[DFT-r2SCAN] gallium phosphate (Cmcm), non-spin-polarized: cell volume per atom = 11.0 Å³ per atom; vs experiment: GaPO4 (P3121): volume = 12.74 Å³/atom (293 K, diffraction)
[r2SCAN+U] KMn3Fe2O11H3 (Cmc21): cell volume per atom = 9.6 Å³ per atom